DFT results

- SrCaAuSb [F-43m]: HISS+SOC computed energy gap 0.5 eV
- In2Ga3AlAs6 [P-4m2]: DFT-HSE06 computed energy gap 1.0 eV
- InVO4 [Cmcm]: DFT-HSE06 computed energy gap 4.7 eV
- Au5Ag [P4/mmm], fixed Au5Cu cell: DFT-r2SCAN computed energy gap 0.0 eV
- Ir3PtSn8 [Pm-3m]: DFT-PBEsol computed energy gap 0.0 eV
- VRu2Zn [P4/mmm], at 8 GPa: DFT-HSE06 computed energy gap 0.0 eV
- gallium monosulfide [Fmm2]: HSE06+D3 computed energy gap 2.5 eV; vs experimental value: GaS (P63/mmc): band gap 2.5 eV
- CsRb4I5 [Immm]: DFT-HSE06 computed energy gap 4.8 eV
- RuRh2 [I4/mmm]: MS0 computed energy gap 0.0 eV
- ZrCoZn [Cmcm]: DFT (LDA) computed energy gap 0.0 eV
- CdZn7S5Se3 [P3m1], on the lattice of MgZn7S5Se3: TASK computed energy gap 2.4 eV
- Fr2PBr5 [I4mm]: DFT-r2SCAN computed energy gap 2.7 eV
- MgCd2SSe2 [P3m1]: M11 computed energy gap 5.8 eV
- Ba2H3Br [P-3m1], +1.5% shear strain between [11-20] and [1-100]: DFT-HSE06 computed energy gap 3.1 eV
- HgSbS3 [Cmc2_1], fixed InSbS3 cell: HISS computed energy gap 0.0 eV
- Ca2CdI6 [P-31m]: HSE06+D3 computed energy gap 3.6 eV
- CdSiTeO6 [P312]: r2SCAN0 computed energy gap 5.8 eV
- CoNi3Ga4Ge4 [I-42m], under uniaxial strain of -1.2% in the [110] direction: TASK computed energy gap 0.0 eV
- BaLuTe2 [R-3m]: HISS+SOC computed energy gap 0.0 eV
- MnRe3Ga4Si4 [I4mm], under uniaxial strain of +1.5% in the [110] direction: revPBE0 computed energy gap 1.7 eV
- molybdenum mononitride [P6_3/mmc]: DFT-HSE06 computed energy gap 0.0 eV; vs experimental value: MoN (phase not stated): band gap 0 eV (a metal, no gap)
- TaNbNi2Ga2 [P-4m2]: DFT-HSE06 computed energy gap 0.2 eV
- HfW2C2 [C2/m]: HISS computed energy gap 0.0 eV
- CsLiZnS2 [I-4m2]: DSH computed energy gap 4.8 eV
- La2NiCuGe2 [P-6m2]: DFT-r2SCAN computed energy gap 0.0 eV
- MgHgSe2 [I-42d], under uniaxial strain of +1% in the [001] direction: DD-r2SCANH computed energy gap 2.0 eV
- wurtzite indium mononitride, under uniaxial strain of -0.8% in the [11-20] direction: DFT-PBEsol computed energy gap 0.0 eV; vs experimental value: unstrained InN (P63mc): band gap 0.7 eV (300 K, direct)
- LaAg2Al2 [I4/mmm], uniaxial strain ∥ [110]: +3%, transverse dimensions constant: DFT-PBEsol computed energy gap 0.0 eV
- TiMoS3Se [P3m1], under uniaxial strain of +0.75% in the [11-20] direction: r2SCAN+rVV10 computed energy gap 0.0 eV
- SnGe9 [Cm]: HSE12s computed energy gap 0.5 eV; vs experimental value: Ge0.9Sn0.1 (alloy, Fd-3m): smallest direct gap 0.53 eV (film, 59 nm, 82 K, photovoltage spectroscopy)
- AuGaTe2 [I-42d]: DFT-HSE06 computed energy gap 0.3 eV
- diindium selenide [P-3m1], fixed In2Te cell: r2SCAN-L computed energy gap 0.0 eV